DFT results

Experiment gives Cu (Fm-3m) a bulk modulus of 138 GPa (293 K, 99.9% purity).
Q: What does r2SCAN give for face-centered cubic Cu?
A: The bulk modulus K is 162 GPa.

Task: estimate the MACE-MPA-0 (machine-learned potential) result for ordered Cd0.5Hg0.5S0.75Se0.25 [P3m1, no. 156] (remark: without LO-TO splitting).
Answer: highest Γ-point phonon frequency 264 cm⁻¹

When LiBr (Fm-3m) is measured, the formation enthalpy is -350.2 kJ/mol (298 K, thermochemical tables).
Task: estimate the PET-OMAD-S+D3(BJ) (machine-learned potential) result for LiBr [F-43m].
Answer: formation enthalpy -1.74 eV per atom

Q: What does r2SCAN give for an atomically thin sheet of CdSeMoO6?
A: The VBM depth below vacuum is 8.87 eV.

When Ni2P2O7 (P21/c) is measured, a = 4.475, c = 5.212 Å (diffraction, on the paper's own axes). When unstrained Ni2P2O7 (β, C2/m) is measured, the density is 4.1698 g/cm³ (single crystal, 853 K, X-ray density, high-temperature Weissenberg X-ray).
Q: What does PBEsol give for σ-Ni2P2O7 [P2_1/c, no. 14] (-1% biaxial strain in the (001) plane) (remark: not the ground state)?
A: The unit cell dimension a is 4.405 Å, the b-axis length is 9.723 Å, the c lattice constant is 5.234 Å, the mass per unit volume is 4.349 g cm⁻³, the mean NN distance is 1.618 Å and the shortest O–neighbor distance in the first coordination shell is 1.533 Å.

Q: What does MACE-MPA-0 (machine-learned potential) give for HfNbO4 [Cmmm, no. 65]?
A: The Voigt–Reuss–Hill shear modulus is 74.17 GPa, the E_VRH is 199.1 GPa, the structural energy difference relative to the P-4m2 form is -39.53 meV/atom, the VRH Poisson's ratio is 0.342, the polycrystalline longitudinal elastic wave velocity vl is 6.467 km s⁻¹ and the transverse elastic wave velocity in the polycrystal is 3.169 km s⁻¹.

Task: estimate the r2SCAN result for YV3ZnO8 [Cc, no. 9].
Answer: magnetic moment 0.31 μ_B/atom

Q: What does PBE give for ordered PbHf0.5Ti0.5O3 [R3m, no. 160]?
A: The mass per unit volume is 8.973 g cm⁻³, the mean NN distance is 2.073 Å, the unit cell dimension a is 5.750 Å, the c lattice constant is 14.28 Å and the d_min(Pb–any atom) is 2.487 Å.